Simulation summary

1. Co3GeSi (Cmcm), -2.4% isotropic strain within the (001) plane: DFT (PBEsol) longest distance from Si to its first shell of neighbours 2.388 Å, strain normal to the (001) plane 2.103 %
2. ordered ZnS0.25Se0.75 (Pmm2): r2SCAN+rVV10 hole mass (harmonic mean over directions) 0.340 m_e
3. beta-tellurium(IV) oxide: HSE06+D3 volume 15.7 Å³ per atom [experiment: volume 15.36 Å³/atom (diffraction)]
4. 4H-zinc monosulfide (P63mc), uniaxially strained by +2% along [0001], zero transverse strain: DFT (PBEsol) lowest optical phonon at the zone centre (negative if imaginary) 51.82 cm⁻¹, mean electronic relative permittivity 6.048, long-wavelength refractive index (mean over directions) 2.459 [experiment: unstrained ZnS (phase not stated): electronic permittivity 5.1; unstrained ZnS (zincblende, F-43m): refractive index 2.36 (single crystal, n0)]
5. Al2NP (R3m): rSCAN (remark: doubtful: it includes the strain energy of another functional's geometry) energy of formation -0.85 eV per atom
6. CdHg2S2Se (R3m): PET-OMAD-S (machine-learned potential) (remark: without LO-TO splitting) top optical phonon 279 cm⁻¹
7. trizinc divanadate (Zn3V2O8) (C2/m): HSE06 hybrid DFT volume 12.6 Å³ per atom
8. CuAu-ordered InGaSb2 (P-4m2): DFT (PBEsol) bulk modulus 47 GPa
9. TaZrHfSe6 (P3m1), -0.5% isotropic strain within the (0001) plane: OFR2 density of states within about 0.2 eV of the Fermi level 0.315 states/eV per atom
10. Cu3Pt2Ni (Pmmm): SevenNet-l3i5 (machine-learned potential) lowest optical phonon at the zone centre (negative if imaginary) 56.36 cm⁻¹
11. GeSeTe, 2D form, biaxial strain ε_∥ = +0.5%: MS2 density of states within about 0.2 eV of the Fermi level 0.463 states/eV per atom, energy relative to the unstrained cell 0.205 meV/atom, mean in-plane stress, positive in tension 0.413 N/m
12. ordered Cd0.5Zn0.5S (P-4m2), +1.6% isotropic strain within the (110) plane: DFT (PBEsol) (remark: doubtful) static permittivity 9.8